Simulation summary

Formula & Symmetry & System & Method & Remark & Result & experiment \\
\hline
Ga4AlInAs2Sb4 & C2 & - & PET-OMAD-S (machine-learned potential) & - & K_0 52 GPa & - \\
NaAsSe2 & R-3m & - & HSE & - & theoretical direct band gap 1.869 eV & NaAsSe2 (Pc): band gap = 1.75 eV (powder, optical absorption edge) \\
In5AlAs6 & P-4m2 & at the lattice parameters of In5AlP6 & TPSSh & - & theoretical direct band gap 1.197 eV & - \\
AlCu & Cm & - & PET-OMAD-S (machine-learned potential) & - & V/N 13.1 A^3/atom & AlCu (C2/m): volume = 14.03 Å³/atom (diffraction) \\
InVO4 & Cmcm & -1.5% biaxial strain in the (100) plane & r²SCAN & - & frequency of the lowest Γ-point optical mode (negative values denote imaginary frequencies) 106.1 cm⁻¹; average high-frequency dielectric constant 3.900; polarization-averaged long-wavelength refractive index 1.975 & - \\
GaNbO4 & I-4 & -1% uniaxial strain along [110] & r²SCAN & - & average high-frequency dielectric constant 2.353; polarization-averaged long-wavelength refractive index 1.534 & - \\
Sc3CoAl3Si2 & P-62m & - & SCAN & - & DOS near E_F (about ±0.4 eV) 0.320 states/eV per atom & - \\
Ag2TiS3 & Cmc21 & - & r²SCAN & without LO-TO splitting & highest optical phonon frequency at Γ 438 cm⁻¹ & - \\
Ta3TiCN3 & Pm & - & r²SCAN & - & V/N 10.7 A^3/atom & - \\
Pt3Ga & R-3m & - & GGA-PBEsol & - & V/N 14.7 A^3/atom & Pt3Ga (P4/mbm): volume = 14.76 Å³/atom (diffraction) \\
In3GaAl2N6 & P3m1 & (0001) in-plane biaxial strain of +1.2% & PET-OMAD-S (machine-learned potential) & - & V/N 13.3 A^3/atom & - \\
TiRu5 & Cmmm & - & r²SCAN+SOC & - & formation energy from the elements -0.12 eV/atom & - \\
PdNb2S4Se2 & C2/m & uniaxial strain ∥ [010]: -1% & HSE12s & - & theoretical VBM–CBM gap 0.00 eV & - \\
KRuO3 & P21/m & - & TPSS & - & magnetic moment per atom 0.20 Bohr magnetons per atom & - \\
RbAu3Se2 & P-3m1 & - & GGA-PBEsol & - & theoretical VBM–CBM gap 1.07 eV & - \\
ordered Mg0.5Hg0.5S & Pmn21 & at the lattice parameters of MgHgSe2 & HSE & - & theoretical direct band gap 2.389 eV & - \\